Calculations on cubic trinickel silicide (Ni3Si) (space group #221) with DFT-r2SCAN yield a cell volume per atom of 10.4 Å³ per atom.
With DFT-r2SCAN, we obtain for Pr5Ru3Al2 (space group I213) a cell volume per atom of 24.4 Å³ per atom.
Calculations on monoclinic VRb3Cl5 (space group #11) with r2SCAN+rVV10 yield a cell volume per atom of 27.6 Å³ per atom.
Calculations on NaLiCoS2 (space group P21/c) with DFT-r2SCAN yield a cell volume per atom of 17.9 Å³ per atom.
Calculations on rhombohedral ordered Ge0.5Si0.5 (space group #166) with DFT-r2SCAN yield a cell volume per atom of 21.4 Å³ per atom.
Calculations on orthorhombic Cu3Sr2O5 (space group #71) with DFT-r2SCAN yield a cell volume per atom of 12.4 Å³ per atom.
Calculations on orthorhombic VRhLiO4 (space group #74) with DFT-r2SCAN yield a cell volume per atom of 10.2 Å³ per atom.
With DFT-r2SCAN, we obtain for tetragonal Co2FeTa (space group #123) a cell volume per atom of 13.0 Å³ per atom.
With r2SCAN+rVV10, we obtain for cubic SnPdMn (space group #216) a cell volume per atom of 19.6 Å³ per atom.
Calculations on tetragonal TaYBr8 (space group #82) with r2SCAN+rVV10 yield a cell volume per atom of 27.3 Å³ per atom.
Calculations on rhombohedral CuLaO3 with DFT-PBE yield a cell volume per atom of 11.8 Å³ per atom. Experimentally, CuLaO3 (R-3c) has a volume of 11.54 Å³/atom (diffraction).
Calculations on Cs2MgBrCl3 (space group Pnma) with HSEsol yield a cell volume per atom of 35.0 Å³ per atom.
With DFT-r2SCAN, we obtain for Ba2ErRuO6 (space group Fm-3m) a cell volume per atom of 14.4 Å³ per atom.
With DFT-r2SCAN, we obtain for cubic CdLu3N (space group #221) a cell volume per atom of 20.4 Å³ per atom.
With DFT-r2SCAN, we obtain for tetragonal Ta3TiSe2 (space group #99) a cell volume per atom of 19.2 Å³ per atom.
Calculations on YMnIn (space group P-62m) with DFT-r2SCAN yield a cell volume per atom of 23.6 Å³ per atom.
With r2SCAN+rVV10, we obtain for orthorhombic GdRbTeS (space group #59) a cell volume per atom of 33.5 Å³ per atom.
With DFT-r2SCAN, we obtain for monoclinic BiCs5O5 (space group #8) a cell volume per atom of 25.9 Å³ per atom.
Calculations on tetragonal InNaF4 (space group #141) with DFT-HSE06 yield a cell volume per atom of 12.1 Å³ per atom.
Calculations on arsenopyrite-type FeAsTe (ISPIN = 1) with DFT-r2SCAN yield a cell volume per atom of 17.9 Å³ per atom.
Calculations on tetragonal RhNb2 (space group #140) with DFT-PBE yield a cell volume per atom of 17.3 Å³ per atom.
With DFT-PBE, we obtain for cubic rubidium auride (RbAu) (space group #221) a cell volume per atom of 36.9 Å³ per atom. When it is measured, the volume is 34.41 Å³/atom (293 K, diffraction).
With DFT-r2SCAN, we obtain for hexagonal Nb2SrBa3O9 (space group #176) a cell volume per atom of 16.5 Å³ per atom. In experiments on it, the volume is 16.36 Å³/atom (diffraction).
Calculations on In2AsP (space group P-4m2) with DFT-r2SCAN yield a cell volume per atom of 27.1 Å³ per atom.